HfZrSnTe6 [R-3] was studied in r2SCAN+D3(BJ), where its calculated energy gap equals 0.00 eV.
C4H6Cl10Si4 [P-1] was studied in HSEsol, where its calculated energy gap equals 6.34 eV.
AgCd2GaS4 [Pm] was studied in HSE06 hybrid DFT, where its calculated energy gap equals 0.44 eV. Experimentally, AgCd2GaS4 (Pmn21) has a band gap of 2.28 eV (single crystal, 297 K, optical absorption edge).
Within DFT (PBEsol), Ag2GeS3 [P1] is found to have a calculated energy gap of 0.00 eV. In experiments on Ag2GeS3 (Cmc21), the band gap is 2.04 eV (powder, UV-vis diffuse reflectance).
Within DFT-LDA, ScPd5In2 [I4/mmm] is found to have a calculated energy gap of 0.00 eV.
In4AlN4Sb [R3m] was studied in optB88-vdW, where its calculated energy gap equals 0.00 eV.
CoPtPd2 [I-4m2] (on the lattice of CoPtNi2) was studied in HSE12, where its calculated energy gap equals 0.00 eV.
BaSrAg2Au2Sn2Se8 [P2] (+1% biaxial strain in the (001) plane) was studied in DFT (PBEsol), where its calculated energy gap equals 0.00 eV.
Cu2GeP2 [I-42d] was studied in rSCAN, where its calculated energy gap equals 0.00 eV.
Within r2SCAN meta-GGA, Cu4Cd2SiGeS8 [Amm2] (on the lattice of Cu4Zn2SiGeS8) is found to have a calculated energy gap of 1.34 eV.
Within HSE06 hybrid DFT, B2 MnPd [Pm-3m] (-3% biaxial strain in the (111) plane, other dimensions held) (remark: not the ground state) is found to have a calculated energy gap of 0.00 eV. When unstrained MnPd (P4/mmm) is measured, the band gap is 0 eV (metallic, no gap).
Ti5Si [Cmmm] was studied in SOGGA11, where its calculated energy gap equals 0.00 eV.